Computed values

DFT-LDA run on 2H-AgNiO2 [P63/mmc] finished: density of states at the Fermi level = 0.748 states/eV per atom, spin polarisation near the Fermi level = 38.70 %, largest spin moment on one atom = 0.302 μB [lab value: AgNiO2 (2H hexagonal, charge-ordered sqrt3 x sqrt3 cell, P6322): ordered moment 1.522 μB (for Ni, 4 K, neutron powder diffraction)]
PET-OMat-S (machine-learned potential) run on Al5 Ga3 Se4 Te4, freestanding sheet, under an in-plane biaxial strain of +1.6% finished: energy relative to the unstrained cell = 3.969 meV/atom, mean in-plane stress, positive in tension = 1.126 N/m
DFT (PBEsol) run on AlGa2Sb3 (aluminum gallium antimonide) [No. 119] finished: hole mass (harmonic mean over directions) = 0.066 m_e
PET-OMat-S (machine-learned potential) run on α-quartz GeO2 [P3221] finished: elastic constant C44 = 34.72 GPa [lab value: C44 38.6 GPa (single crystal, Brillouin scattering)]
DFT-LDA run on InGaAlP3 (indium gallium aluminum phosphide) [No. 44], (001) plane strained biaxially by +3%, remaining dimensions unchanged finished: hole mass (harmonic mean over directions) = 0.171 m_e
SevenNet-l3i5+D3(BJ) (machine-learned potential) run on ScGa2AlN4 (scandium gallium aluminum nitride) [No. 111] finished: volume = 11.9 Å³ per atom
PW91 run on RbNb2O6 (rubidium niobium oxide) [No. 227] finished: density of states within about 0.4 eV of the Fermi level = 0.554 states/eV per atom
DFT (PBEsol) run on ZrCd2 intermetallic [No. 139], (001) plane strained biaxially by +3%, remaining dimensions unchanged (remark: without LO-TO splitting) finished: highest zone-center phonon frequency = 140 cm⁻¹
DFT (PBEsol) run on YFe5 intermetallic [No. 191], biaxial ε∥ = -3%, (0001) plane finished: strain normal to the (0001) plane = 1.957 %
RPBE run on rock-salt BaSe, +3.6% [111] uniaxial strain finished: mean electron effective mass = 0.42 electron masses
DFT-LDA run on 1T-SnSe2 [No. 164], under an applied pressure of 6 GPa (remark: without LO-TO splitting) finished: highest zone-center phonon frequency = 243 cm⁻¹
DFT (r2SCAN) run on CrMnCuGa intermetallic [No. 99], under an applied pressure of 12 GPa finished: density of states within about 0.4 eV of the Fermi level = 0.379 states/eV per atom, largest spin moment on one atom = 3.463 μB
DFT (PBEsol) run on B2 AlNi finished: volume = 11.8 Å³ per atom [lab value: volume 11.96 Å³/atom (diffraction)]
DFT (PBEsol) run on PdPt5Ge3 (palladium platinum germanide) [No. 38], under an applied pressure of 4 GPa finished: volume = 14.9 Å³ per atom
SCAN run on ZrNbN2 (zirconium niobium nitride) [No. 187], +3.6% uniaxial deformation along [11-20], cell otherwise fixed finished: calculated band gap = 0.00 eV
AM05 run on Sr3ReH7 (strontium rhenium hydride) [No. 194], -1.5% [0001] uniaxial strain finished: mean electron effective mass = 0.91 electron masses